Computed values

Within DFT (r2SCAN), copper on the hafnium site in OII-HfO2 (Cu doping level: 12.5%) is found to have a calculated largest energy gap near the Fermi level of 3.378 eV and a calculated HOMO-LUMO energy gap ΔEHL of 0.441 eV. When undoped HfO2 (monoclinic, P21/c) is measured, the band gap is 5.7 eV.

A neutral Mg interstitial in Mg2HgZnTe4 (Pm) (32-atom cell) was studied in hybrid DFT (HSE06), where its calculated largest energy gap near the Fermi level equals 1.207 eV and its calculated HOMO-LUMO energy gap ΔEHL equals 1.207 eV.

Within DSH, lead on the manganese site in YMn3Al4O12 (yttrium manganese aluminum oxide) (Im-3) (1 out of 6) (remark: not the ground state; doubtful) is found to have a calculated largest energy gap near the Fermi level of 1.882 eV, a calculated HOMO-LUMO energy gap ΔEHL of 1.882 eV and a net spin magnetic moment per cell of 19 μ_B.

Within vdW-DF-cx, lead on the indium site in ordered In0.5Al0.5S (Pnma) (Pb doping level: 25%) is found to have a calculated largest energy gap near the Fermi level of 0.293 eV and a calculated HOMO-LUMO energy gap ΔEHL of 0.000 eV.

Within DD-RSH-CAM, Ba3Mg2Cu2Sb4 (barium magnesium copper antimonide) (P-3m1) is found to have a calculated largest energy gap near the Fermi level of 0.703 eV and a calculated HOMO-LUMO energy gap ΔEHL of 0.703 eV.

A neutral selenium-site vacancy (next to 2 V) in CsVSe3 (cesium vanadium selenide) (C222_1) (supercell size: 40 atoms) was studied in hybrid DFT (HSE06) (remark: doubtful), where its calculated largest energy gap near the Fermi level equals 0.388 eV.

Within hybrid DFT (HSE06), a neutral oxygen-site vacancy (next to 1 Nb and 2 Ni) in NiNbO4 (nickel niobium oxide) (I4_1md) (supercell size: 36 atoms) (remark: doubtful: the run may have ended in a false, metastable or unconverged electronic or spin state) is found to have a calculated largest energy gap near the Fermi level of 0.498 eV, a calculated HOMO-LUMO energy gap ΔEHL of 0.000 eV and a maximum local spin moment of 1.619 μ_B.

Within PBEsol0, a neutral Te-on-Cd antisite in CdZn3Se2Te2 (R3m) (32-atom cell) is found to have a calculated largest energy gap near the Fermi level of 1.634 eV and a calculated HOMO-LUMO energy gap ΔEHL of 1.634 eV.

Within hybrid DFT (HSE06), Si substituting for Al (site 2 of 2) in Al4TiGeO10 (Amm2) (8.33% Si) is found to have a calculated largest energy gap near the Fermi level of 3.928 eV, a calculated HOMO-LUMO energy gap ΔEHL of 0.974 eV, a net spin magnetic moment per cell of 1 μ_B and a maximum local spin moment of 0.821 μ_B.

A neutral selenium-site vacancy (next to 1 Mo and 2 Nb) in a sheet of NbMo2Se6 (niobium molybdenum selenide) (supercell size: 27 atoms) was studied in hybrid DFT (HSE06), where its calculated largest energy gap near the Fermi level equals 0.829 eV, its calculated HOMO-LUMO energy gap ΔEHL equals 0.261 eV, its net spin magnetic moment per cell equals 1 μ_B and its maximum local spin moment equals 0.371 μ_B.

Within HSE06+D3(BJ), AgNCO (P21/m) is found to have a calculated largest energy gap near the Fermi level of 4.465 eV and a calculated HOMO-LUMO energy gap ΔEHL of 4.465 eV.

Within DD-r2SCANH, K substituting for Rb in CsRbBr2F2 (I4mm) (1 in 5) is found to have a calculated largest energy gap near the Fermi level of 5.766 eV and a calculated HOMO-LUMO energy gap ΔEHL of 5.766 eV.

Cd2GeSe4 (I-42m) was studied in hybrid DFT (HSE06), where its calculated largest energy gap near the Fermi level equals 2.276 eV and its calculated HOMO-LUMO energy gap ΔEHL equals 2.276 eV.

Cadmium on the aluminum site (site 2 of 4) in ordered AlTe0.5Se0.5 (P3m1) (1 out of 16) was studied in HSE06+D3(BJ), where its calculated largest energy gap near the Fermi level equals 1.154 eV and its calculated HOMO-LUMO energy gap ΔEHL equals 0.000 eV.

Niobium on the silicon site (site 1 of 2) in two-layer pseudowollastonite (CaSiO3) (1 out of 6) was studied in r2SCAN0 (remark: doubtful), where its calculated largest energy gap near the Fermi level equals 3.526 eV.

Within DFT (r2SCAN), indium on the tin site in AgGaSnS4 (silver gallium tin sulfide) (I-4) (1 out of 5) is found to have a calculated largest energy gap near the Fermi level of 1.917 eV and a calculated HOMO-LUMO energy gap ΔEHL of 0.000 eV.

Calcium on the barium site in Ba2SrTi3O9 (barium strontium titanium oxide) (Cm) (1 out of 4) was studied in GW (G0W0@PBE), where its calculated largest energy gap near the Fermi level equals 3.575 eV and its calculated HOMO-LUMO energy gap ΔEHL equals 3.575 eV.

Pb substituting for In (site 1 of 2) in In3AlAs4 (Amm2) (1 in 12) was studied in hybrid DFT (HSE06), where its calculated largest energy gap near the Fermi level equals 0.334 eV and its calculated HOMO-LUMO energy gap ΔEHL equals 0.000 eV.

Neutral antisite indium on the phosphorus sublattice (site 1 of 7) in ordered In0.375Ga0.625P0.875As0.125 (Pmm2) (supercell size: 32 atoms) was studied in hybrid DFT (HSE06) (remark: doubtful: the moment doesn't fit the electron count, so bands are partly filled on this k-mesh), where its calculated largest energy gap near the Fermi level equals 0.244 eV, its calculated HOMO-LUMO energy gap ΔEHL equals 0.000 eV, its net spin magnetic moment per cell equals 1 μ_B and its maximum local spin moment equals 0.154 μ_B.

ZnMoO4 (P2/c) was studied in HISS, where its calculated largest energy gap near the Fermi level equals 4.505 eV and its calculated HOMO-LUMO energy gap ΔEHL equals 4.505 eV. In experiments on ZnMoO4 (P2/c), the band gap is 3.22 eV (wolframite).

Within DSH, P substituting for O (2-fold site) in BaO8Cl2 (Fddd) (1 in 32) (remark: doubtful) is found to have a calculated largest energy gap near the Fermi level of 4.396 eV.

Gold on the silicon site in Si2N2O (Cmc2_1) (1 out of 16) was studied in r2SCAN+rVV10, where its calculated largest energy gap near the Fermi level equals 3.521 eV and its calculated HOMO-LUMO energy gap ΔEHL equals 0.764 eV.

Within hybrid DFT (HSE06), Nb2Tl5S4Br9 (Immm) is found to have a calculated largest energy gap near the Fermi level of 2.681 eV and a calculated HOMO-LUMO energy gap ΔEHL of 2.681 eV.

Within HSE06+D3(BJ), Zr substituting for Ti in TiSn3S5Se3 (Pm) (1 in 4) is found to have a calculated largest energy gap near the Fermi level of 0.387 eV and a calculated HOMO-LUMO energy gap ΔEHL of 0.387 eV.

Within BEEF-vdW, vanadium on the zirconium site in ZrS3 (zirconium sulfide) (P2_1/m) (1 out of 8) is found to have a calculated largest energy gap near the Fermi level of 0.744 eV and a calculated HOMO-LUMO energy gap ΔEHL of 0.744 eV. When undoped ZrS3 (ZrSe3 type, P21/m) is measured, the optical gap is 2.2 eV (optical absorption).

Ca2GeO4 (Fddd) was studied in hybrid DFT (HSE06), where its calculated largest energy gap near the Fermi level equals 5.407 eV and its calculated HOMO-LUMO energy gap ΔEHL equals 5.407 eV.

Pb substituting for La (site 1 of 2) in cubic La2O3 (Ia-3) (1 in 16) was studied in TASK, where its calculated largest energy gap near the Fermi level equals 3.871 eV and its calculated HOMO-LUMO energy gap ΔEHL equals 0.503 eV. As measured, La2O3 (C-form, Ia-3) has an optical gap of 5.6 eV (film, onset of strong absorption, UV absorption edge).

Sulfur on the oxygen site (2-fold site) in MgVO3 (magnesium vanadium oxide) (Cmcm) (1 out of 24) was studied in hybrid DFT (HSE06), where its calculated largest energy gap near the Fermi level equals 3.330 eV, its calculated HOMO-LUMO energy gap ΔEHL equals 3.330 eV, its net spin magnetic moment per cell equals 8 μ_B and its maximum local spin moment equals 0.938 μ_B.

Within PBE0-1/3+SOC, kesterite Cu2ZnSnSe4 (I-4) is found to have a calculated largest energy gap near the Fermi level of 2.115 eV and a calculated HOMO-LUMO energy gap ΔEHL of 2.115 eV. Measurements on it find a band gap of 1.0 eV.

Silver on the manganese site in stannite CuMn2InSe4 (1 out of 8) was studied in DFT (PBEsol), where its calculated largest energy gap near the Fermi level equals 0.305 eV and its calculated HOMO-LUMO energy gap ΔEHL equals 0.000 eV.

Within hybrid DFT (HSE06), In3Ga2AlAs6 (indium gallium aluminum arsenide) (Pm) is found to have a calculated largest energy gap near the Fermi level of 0.651 eV and a calculated HOMO-LUMO energy gap ΔEHL of 0.651 eV.

Within DFT (LDA), Sc4In2AlN7 (scandium indium aluminum nitride) (Cm) is found to have a calculated largest energy gap near the Fermi level of 1.091 eV and a calculated HOMO-LUMO energy gap ΔEHL of 1.091 eV.